DFT (PBEsol) run on Bi1 Ga1 Ni2 O6 (R3, no. 146) finished: V/N = 10.4 Å3/atom
MS2 run on Nb1 Re1 (Cmmm, no. 65) finished: V/N = 16.0 Å3/atom
PET-MAD-S 1.6 (machine-learned potential) run on MgCd2Hg2Te5 (I-4m2), -2% uniaxial strain along [001] finished: V/N = 34.9 Å3/atom
vdW-DF2 run on Pd1 Ru6 Sn4 (P3m1, no. 156), at a pressure of 3 GPa (remark: doubtful) finished: V/N = 18.4 Å3/atom
r2SCAN+SOC run on magnesium telluride (P4_2/mnm, no. 136), +0.5% [100] uniaxial strain finished: V/N = 35.2 Å3/atom; vs measured: unstrained MgTe (P63mc): volume 32.42 Å³/atom (diffraction)
PET-OMat-S (machine-learned potential) run on O8 S2 Tl1 V1 (C2/m, no. 12) finished: V/N = 15.5 Å3/atom
MACE-MPA-0 (machine-learned potential) run on BeHgCdS3 (Imm2) finished: V/N = 21.9 Å3/atom
SevenNet-l3i5 (machine-learned potential) run on Ga6 O12 S1 Sr4 (I-43m, no. 217) finished: V/N = 19.0 Å3/atom
r2SCAN+D3(BJ) run on B4 C1 Cl6 O1 (R3m, no. 160), at a pressure of 0.5 GPa finished: V/N = 20.4 Å3/atom; vs measured: B4 C1 Cl6 O1 (R3m) at ambient pressure: volume 22.69 Å³/atom (292 K, diffraction)
hybrid DFT (HSE06) run on HfMn2Sb2 (I4/mmm) finished: V/N = 21.5 Å3/atom
DFT (r2SCAN) run on In1 La1 O6 Pt1 (P312, no. 149) finished: V/N = 14.3 Å3/atom
rev-vdW-DF2 run on Sn3 Ta1 Te8 (P-3m1, no. 164) finished: V/N = 30.2 Å3/atom
DFT (PBEsol) run on Ca2PdRh3Ge2P2 (C2) finished: V/N = 16.6 Å3/atom
PET-OMAD-S (machine-learned potential) run on Nb1 O5 V1 (Cc, no. 9), +1% [010] uniaxial strain finished: V/N = 11.2 Å3/atom
DFT (r2SCAN) run on magnesium boron nitride (P4/mmm, no. 123), -1% (001) biaxial strain finished: V/N = 10.4 Å3/atom; vs measured: unstrained Mg3BN3 (P63/mmc): volume 12.46 Å³/atom (diffraction)
DFT (r2SCAN) run on Al1 La2 O6 Sc1 (C2/m, no. 12) finished: V/N = 12.1 Å3/atom
DFT (PBEsol) run on Co1 Ni1 (Pm-3m, no. 221) finished: V/N = 10.6 Å3/atom
EAM (force field) run on Ag3 Au4 Pd1 (I4/mmm, no. 139), +2.4% (001) biaxial strain finished: V/N = 16.7 Å3/atom
DFT (r2SCAN) run on Hg1 Pb2 S3 (Immm, no. 71) finished: V/N = 24.8 Å3/atom
DFT (PBEsol) run on Cu1 Ni2 Se6 (C2/m, no. 12) finished: V/N = 17.4 Å3/atom
PET-OMat-S+D3(BJ) (machine-learned potential) run on neon (Im-3m, no. 229) finished: V/N = 21.5 Å3/atom
DFT (r2SCAN) run on O8 P2 Sr1 Zr1 (P-3m1, no. 164) finished: V/N = 14.0 Å3/atom
PET-OMat-S (machine-learned potential) run on Cd1 S1 Sn1 Te1 (I-4m2, no. 119) finished: V/N = 27.0 Å3/atom
DFT (PBEsol) run on Mo5 Ti3 (P4/mmm, no. 123) finished: V/N = 15.3 Å3/atom
DFT (r2SCAN) run on Cs2LiGaF6 (Fm-3m) finished: V/N = 15.5 Å3/atom; vs measured: Cs2LiGaF6 (P-3m1): volume 17.20 Å³/atom (diffraction)
DFT (r2SCAN) run on nickeline (nickel arsenide), +3% (10-10) biaxial strain finished: V/N = 14.5 Å3/atom; vs measured: unstrained NiAs (P63/mmc): volume 14.07 Å³/atom (diffraction)
PET-MAD-S 1.6 (machine-learned potential) run on F6 Na1 Rh1 Sr1 (P312, no. 149) finished: V/N = 15.1 Å3/atom
MACE-MPA-0 (machine-learned potential) run on Nb5 Se4 (I4/m, no. 87) finished: V/N = 19.0 Å3/atom
DFT (r2SCAN) run on Cd1 Mn1 Si1 (P4/nmm, no. 129) (remark: not the ground state) finished: V/N = 17.1 Å3/atom
PET-OMat-S (machine-learned potential) run on Al2 Ru1 (Fddd, no. 70) finished: V/N = 14.1 Å3/atom
WC run on Ba5Sb2OSe (P4/mmm) finished: V/N = 36.0 Å3/atom
r2SCAN+D3(BJ) run on Sn3 Ta2 Te10 (P-3m1, no. 164), +2% (0001) biaxial strain finished: V/N = 31.2 Å3/atom